First-principles data

PBEsol predicts that AuCu I has an a of 2.800 angstrom, a length of lattice vector c of 3.681 angstrom, a density ρ of 14.98 g cm⁻³, an average nearest-neighbor distance of 2.704 angstrom, a min. Au–1NN distance of 2.704 angstrom and a d_max from Au to its first coordination shell of 2.800 angstrom. In experiments on AuCu (P4/mmm), a = 2.8, c = 3.67 Å (diffraction). In experiments on AuCu (tetra-auricupride, P4/mmm), the density is 15.03 g/cm³.
PBEsol predicts that CNNbTa in P3m1 has a density of electronic states g(E) within roughly 0.4 eV on either side of the Fermi level of 0.488 states/eV per atom.
SevenNet-l3i5 (machine-learned potential) predicts that ZrSiC2 in R3m (remark: doubtful: the cell is unstable against strain in DFT) has a Voigt–Reuss–Hill shear modulus of 50.89 GPa, a Hill-averaged Young's modulus of 137.2 GPa, an elastic modulus C11 of 259.9 GPa, an elastic modulus C12 of 109.2 GPa, an elastic modulus C13 of 87.54 GPa and an elastic modulus C33 of 269.0 GPa.
EAM (force field) predicts that AlCuNi in F4̄3m has a V/N of 15.5 Å³ per atom.
PBE+D3(BJ) gives Sn5S3Se7 in Cm (+2.4% biaxial strain in the (010) plane, other dimensions held) an E_strain of 6.801 meV per atom and a mean in-plane stress (negative in compression) of 1.759 GPa.
PBE+U predicts that Mg₄O₁₆V₆W in I4̄3m has a magnetic moment per atom of 0.44 μ_B/atom.
rigid-ion Morse (force field) predicts that CaO₆Sn₂Sr in Imm2 has a V/N of 12.9 Å³ per atom.
HSE06@PBE gives 2H-MoTe₂ in P6₃/mmc (ε_[112̄0] = +2%, uniaxial) a theoretical VBM–CBM gap of 1.08 eV. Measurements on unstrained MoTe2 (2H hexagonal, P63/mmc) find a band gap of 0.83 eV.